DFT-PBE run on hexagonal HfCo3Ni2 (P6/mmm, no. 191) finished: net moment = 0.72 μB/atom
DFT-HSE06 run on CsCl-type CsI (Pm-3m, no. 221) finished: calculated band gap = 4.71 eV; vs experimental value: band gap = 6.2 eV
r2SCAN+U run on monoclinic LiCrTcO4 (P21, no. 4) finished: density = 5.15 g/cm³
DFT-HSE06 run on rhombohedral K3TeO3F3 (R3, no. 146) finished: calculated least direct gap = 4.82 eV
DFT-PBE run on rhombohedral Ca2AsI (R-3m, no. 166) finished: density = 3.72 g/cm³, energy above competing phases = -46 meV/atom, cohesive energy = 3.44 eV/atom
r2SCAN+D4 run on trigonal Bi2O2Te (P-3m1, no. 164) finished: calculated band gap = 0.91 eV
DFT-PBE run on tetragonal GeO2 (I-4, no. 82) finished: energy of formation = -1.53 eV/atom; vs experimental value: GeO2 (phase not stated): formation enthalpy = -128.6 kcal/mol (298 K)
DFT-r2SCAN run on MgV2O6 (C2) finished: density = 1.83 g/cm³, cohesive energy = 5.72 eV/atom
DFT-r2SCAN run on TlCrMo2O8 (P-3) finished: volume = 16.6 Å³/atom
HSE06 with spin-orbit coupling run on ilmenite-type TlSbO3 finished: excess of the least direct gap over the band gap with spin-orbit coupling in HSE06 = 0.22 eV
DFT-PBE run on NaLuO2 (R-3m) finished: net moment = 0.00 μB/atom
isotropic Eliashberg theory in PBEsol run on NiAs-type TiAs finished: superconducting temperature by isotropic Eliashberg theory = 0.0 K
DFT-r2SCAN run on tetragonal Sc2Mg2Ru (I4/mmm, no. 139) finished: calculated band gap = 0.00 eV
DFT-HSE06 run on monoclinic Ba2AuI5 (C2/m, no. 12) finished: net moment = 0.00 μB/atom
PBE+U run on monoclinic MgMnO2 (C2/c, no. 15) finished: density = 4.37 g/cm³
r2SCAN+U run on monoclinic K2FeAlO4 (Pc, no. 7) finished: density = 3.04 g/cm³
DFT-r2SCAN run on tetragonal CuZn2BS4 (I-42m, no. 121) finished: energy of formation = -0.69 eV/atom
DFT-HSE06 run on CsGaF4 (I41/amd) finished: net moment = 0.00 μB/atom
DFT-PBE run on ThNi2 (Cmmm) finished: energy of formation = -0.43 eV/atom
DFT-PBEsol run on cubic Y4CoNi3Sb4 (P-43m, no. 215) (remark: the magnetic order is undecided) finished: net moment = 0.02 μB/atom
PBE force theorem run on rhombohedral Lu2Co17 (R-3m, no. 166), transition: Curie finished: Curie-Weiss temperature by the force theorem = 1498 K, magnon bandwidth by the force theorem = 686 meV, spin-wave stiffness by the force theorem = 740 meV Å²
DFT-r2SCAN run on tetragonal La3NiBi4Te2 (P4/nmm, no. 129) finished: net moment = 0.00 μB/atom
DFT-r2SCAN run on hexagonal Cs2CdGe (P-6m2, no. 187) finished: largest atomic moment = 0.13 μB, magnetisation = 0.03 T, size of the spin polarisation at Fermi level = 23 %, lead of parallel spins over the best other order = 1 meV per magnetic atom
DD-RSH-CAM with spin-orbit coupling run on tetragonal Cs2SrH4 (I4/mmm, no. 139) finished: calculated excess of the least direct gap over the band gap by DD-RSH-CAM = 0.00 eV